Computed values

AuCa2P (R3m) was studied in DFT-PBEsol, where its bulk modulus equals 42 GPa.
NbHfLuO6 (P-31c) was studied in DFT-PBEsol, where its calculated smallest valence-to-conduction band gap at the same k-point equals 3.602 eV.
Within DFT-HSE06, strontium aluminum niobate (Fm-3m) is found to have a median energy of optical excitations of 10.92 eV.
Within DFT-PBEsol, Hg2Cu2MgSr (P-3m1) is found to have a calculated E_g of 0.00 eV.
Within WC, GaMn2W (Fm-3m) is found to have a density of states within about 0.2 eV of the Fermi energy of 0.772 states/eV per atom, an average electron speed at the Fermi level of 1.990 10⁵ m/s, a spin polarisation of the electronic states near the Fermi level of -82.79 % and a largest atomic spin magnetic moment of 0.643 μB.
HfRuTe (F-43m) was studied in DFT-PBEsol (remark: doubtful: two programs disagree under PBEsol), where its calculated smallest valence-to-conduction band gap at the same k-point equals 0.101 eV.
Within DD-RSH-CAM, LuSr2PO6 (Fm-3m) (started as C2/m) is found to have a calculated smallest valence-to-conduction band gap at the same k-point of 8.333 eV.
GaB2P2Sb (P3m1) was studied in r²SCANh, where its calculated E_g equals 0.92 eV.
InAg2Cu (I4/mmm) was studied in DFT-PBEsol, where its elastic stiffness coefficient c44 equals 45.38 GPa.
Within PET-OMat-S (machine-learned potential), Re3Nb2 (C2/m) is found to have a Voigt–Reuss–Hill shear modulus of 115.4 GPa, a polycrystalline Young's modulus (Hill) of 302.9 GPa, a Voigt-Reuss-Hill Poisson ratio ν_VRH of 0.313, a longitudinal wave velocity of the polycrystalline aggregate of 5.270 km s⁻¹, a v_t (polycrystal) of 2.750 km s⁻¹ and an elastic Debye temperature θ_D of 362.0 K.
Within DFT-r2SCAN, calcium telluride (P63/mmc) (+1.5% uniaxial strain along [1-100]) is found to have an E(ε) − E(0) of 1.240 meV/atom and a uniaxial stress σ (positive in tension) of 0.831 GPa.
Within CHGNet 0.3.0 (machine-learned potential), cobalt distannide (I4/mcm) (+1.5% uniaxial strain along [110]) is found to have an E(ε) − E(0) of 0.375 meV/atom and a uniaxial stress σ (positive in tension) of 0.440 GPa.
Within DFT-PBEsol, Sn4MgSe5 (R-3m) (-0.5% biaxial strain in the (0001) plane) is found to have a density of states within about 0.2 eV of the Fermi energy of 0.046 states/eV per atom, an E(ε) − E(0) of 0.340 meV/atom and a mean in-plane stress σ_∥ (positive = tensile) of -0.377 GPa.
Within mBEEF, nickel oxide (R-3m) (-2% uniaxial strain along [1-100]) is found to have a cell volume per atom of 9.0 A^3/atom. In the lab, unstrained NiO (Fm-3m) shows a volume of 9.08 Å³/atom (diffraction).
TiHgCu2S4 (I-42m) was studied in DFT (LDA), where its cell volume per atom equals 19.0 A^3/atom.
Nb2CrTaV2C6 (C2) was studied in DFT-PBEsol (remark: not the ground state; doubtful: the cell and its end members may not have kept one structure), where its mixing enthalpy with respect to Imm2 VTaNbC3 and Imm2 VCrNbC3 equals 8.669 meV/atom.
Within DFT-HSE06, SiGe (Pmma) (at 2 GPa) is found to have a calculated smallest valence-to-conduction band gap at the same k-point of 1.160 eV.
Within PET-OMat-S (machine-learned potential), Hf2VAu (P4/mmm) is found to have a Voigt–Reuss–Hill shear modulus of 36.67 GPa, a polycrystalline Young's modulus (Hill) of 100.3 GPa, an elastic stiffness coefficient c11 of 154.1 GPa, an elastic stiffness coefficient c12 of 111.4 GPa, an elastic stiffness coefficient c13 of 115.2 GPa and an elastic stiffness coefficient c33 of 143.0 GPa.
Within DFT (LDA), Sn4PtIr (P4/mmm) (-1.6% biaxial strain in the (001) plane) is found to have a cell volume per atom of 21.3 A^3/atom.
AlSrBaGe (Amm2) was studied in DFT-PBEsol, where its bulk modulus equals 30 GPa.
Within DFT-r2SCAN, Mn2ZrAs2 (I4/mmm) is found to have a density ρ of 7.021 g cm⁻³, an average nearest-neighbor distance of 2.576 angstrom, a lattice constant a of 3.714 angstrom, a length of lattice vector c of 12.03 angstrom and a Mn-site bond length averaged over the 4 nearest neighbours of 2.481 angstrom.
PbMg2SiPAs3 (P1) was studied in DFT-HSE06, where its calculated E_g equals 1.32 eV.
Within rVV10, GaS (R-3m) (+0.75% shear strain between [11-20] and [0001]) is found to have an E(ε) − E(0) of 0.038 meV/atom and a shear stress component of 0.072 GPa.
Ir4Ti3Hf (Imm2) was studied in PET-OMat-S (machine-learned potential), where its cell volume per atom equals 15.7 A^3/atom.